When SrTl4 (I4/mmm) is calculated with r²SCAN, the density is 9.72 g/cm³, the energy above competing phases is 69 meV/atom, the cohesive energy is 2.22 eV/atom and the states at Fermi level is 0.46 per eV per atom. In the lab, PtSnS (orthorhombic) shows a density of 10.06 g/cm³ (X-ray density). When PtSnS (Pca21) is calculated with r2SCAN+rVV10, the density is 9.94 g/cm³, the energy above competing phases is -118 meV/atom and the cohesive energy is 4.90 eV/atom. When LiYZnN2 (P3m1) (element: Zn) is calculated with r2SCAN, harmonic, the lowest optical phonon at Γ (negative if imaginary) by r2SCAN is 144 cm⁻¹, the highest phonon at Γ without the LO shift by r2SCAN is 594 cm⁻¹, the lowest phonon among the waves that double the cell (negative if imaginary) by r2SCAN is 103 cm⁻¹, the most imaginary phonon (negative, or 0 if there is none) by r2SCAN is 0 cm⁻¹, the top of the phonon spectrum by r2SCAN is 667 cm⁻¹ and the mean phonon frequency by r2SCAN is 343 cm⁻¹. When Ce4MgRh6Ge6 (Im-3m, no. 229) is calculated with r²SCAN, the volume is 19.1 Å³ per atom. When Ba2PdGe3 (P6/mmm, no. 191) is calculated with r²SCAN, the density is 6.10 g/cm³, the energy above competing phases is -14 meV/atom, the cohesive energy is 4.04 eV/atom and the states at Fermi level is 0.52 per eV per atom. In the lab, MoO3 (orthorhombic alpha-MoO3, Pnma) shows a smallest direct gap of 3.2 eV (nanostructure, diffuse reflectance spectroscopy). We ran r2SCAN+rVV10 on α-MoO3 (Pnma, no. 62) and found that its theoretical least direct gap is 3.20 eV. We ran r²SCAN on Hf3Si2 (P4/mbm, no. 127) and found that its share of sunlight that a flat surface absorbs is 48 %, its plasmonic quality −ε1/ε2 at 633 nm is 0.00, its reflectance at 633 nm is 49 %, its contrast of the reflectance between polarisations at 633 nm is 0 points and its ratio of the second-greatest to the greatest of the three principal plasma energies is 0.82. Measurements on NaAuTe (P63/mmc) find a volume of 25.54 Å³/atom (diffraction). We ran r2SCAN+rVV10 on NaAuTe (Pnma, no. 62) and found that its volume is 27.4 Å³ per atom. When BaTa2S4 (P2_12_12_1, no. 19) is calculated with r2SCAN+rVV10, the net moment is 0.00 μB per atom. When NaCuS (P-6m2, no. 187) is calculated with an independent-particle absorption spectrum (r2SCAN+rVV10, shifted to HSE06's gap), the birefringence at 589 nm is 0.557, the refractive index at 589 nm is 2.54 and the theoretical height of the onset of absorption above the band gap is 0.15 eV. When alpha-NaFeO2 is calculated with r2SCAN+U, the mean electron mass is 2.37 electron masses. As measured, BaTiO3 (P4mm) has a band gap of 3.2 eV. When BaTiO3 (I-43m, no. 217) is calculated with HSE, the theoretical band gap is 3.67 eV.